{"formula": "SnGe7", "sg": "P-43m", "xc": "r2SCAN meta-GGA", "zero point swelling [% of volume]": 0.38, "volume at 300 K [Å³/atom]": 24.51, "density at 300 K [g/cm³]": 5.31, "static bulk modulus [GPa]": 65, "bulk modulus at 0 K [GPa]": 64, "bulk modulus at 300 K [GPa]": 63}
{"formula": "MAX-phase Ta2GaC", "xc": "r2SCAN meta-GGA", "zero point swelling [% of volume]": 0.40, "volume at 300 K [Å³/atom]": 14.28, "density at 300 K [g/cm³]": 12.90, "static bulk modulus [GPa]": 209, "bulk modulus at 0 K [GPa]": 206, "bulk modulus at 300 K [GPa]": 202, "measured": "density 13.05 g/cm³ (theoretical density from lattice parameters)"}
{"formula": "isoferroplatinum (FePt3)", "xc": "r2SCAN meta-GGA", "zero point swelling [% of volume]": 0.30, "volume at 300 K [Å³/atom]": 14.79, "density at 300 K [g/cm³]": 17.99, "static bulk modulus [GPa]": 249, "bulk modulus at 0 K [GPa]": 246, "bulk modulus at 300 K [GPa]": 238, "measured": "volume 14.42 Å³/atom (diffraction), density 18.41 g/cm³ (isoferroplatinum, calculated from X-ray cell)"}
{"formula": "ZrNi2Al5", "sg": "I4/mmm", "xc": "r2SCAN meta-GGA", "zero point swelling [% of volume]": 0.61, "volume at 300 K [Å³/atom]": 14.64, "density at 300 K [g/cm³]": 4.87, "static bulk modulus [GPa]": 131, "bulk modulus at 0 K [GPa]": 128, "bulk modulus at 300 K [GPa]": 125}
{"formula": "Cu3SbSe4", "sg": "I-42m", "xc": "r2SCAN meta-GGA", "zero point swelling [% of volume]": 0.47, "volume at 300 K [Å³/atom]": 22.88, "density at 300 K [g/cm³]": 5.70, "static bulk modulus [GPa]": 65, "bulk modulus at 0 K [GPa]": 64, "bulk modulus at 300 K [GPa]": 62, "measured": "volume 22.59 Å³/atom (diffraction), density 6 g/cm³ (298 K, pycnometric)"}
{"formula": "Ta3SiC", "sg": "Cmcm", "xc": "r2SCAN meta-GGA", "zero point swelling [% of volume]": 0.38, "volume at 300 K [Å³/atom]": 14.26, "density at 300 K [g/cm³]": 13.57, "static bulk modulus [GPa]": 252, "bulk modulus at 0 K [GPa]": 249, "bulk modulus at 300 K [GPa]": 246}
{"formula": "G-phase Ta6Ni16Si7", "xc": "r2SCAN meta-GGA", "zero point swelling [% of volume]": 0.45, "volume at 300 K [Å³/atom]": 12.03, "density at 300 K [g/cm³]": 10.57, "static bulk modulus [GPa]": 248, "bulk modulus at 0 K [GPa]": 244, "bulk modulus at 300 K [GPa]": 239}
{"formula": "Ti7NbN8", "sg": "Fm-3m", "xc": "r2SCAN meta-GGA", "zero point swelling [% of volume]": 0.74, "volume at 300 K [Å³/atom]": 9.75, "density at 300 K [g/cm³]": 5.75, "static bulk modulus [GPa]": 298, "bulk modulus at 0 K [GPa]": 291, "bulk modulus at 300 K [GPa]": 287}
{"formula": "EuIrSi3", "sg": "I4mm", "xc": "r2SCAN meta-GGA", "zero point swelling [% of volume]": 0.50, "volume at 300 K [Å³/atom]": 17.79, "density at 300 K [g/cm³]": 8.00, "static bulk modulus [GPa]": 121, "bulk modulus at 0 K [GPa]": 119, "bulk modulus at 300 K [GPa]": 116}
{"formula": "Sn3Ge", "sg": "P-4m2", "xc": "r2SCAN meta-GGA", "zero point swelling [% of volume]": 0.30, "volume at 300 K [Å³/atom]": 32.27, "density at 300 K [g/cm³]": 5.52, "static bulk modulus [GPa]": 48, "bulk modulus at 0 K [GPa]": 47, "bulk modulus at 300 K [GPa]": 46}
{"formula": "full-Heusler Co2FeSi", "xc": "r2SCAN meta-GGA", "zero point swelling [% of volume]": 0.53, "volume at 300 K [Å³/atom]": 11.08, "density at 300 K [g/cm³]": 7.56, "static bulk modulus [GPa]": 225, "bulk modulus at 0 K [GPa]": 221, "bulk modulus at 300 K [GPa]": 218}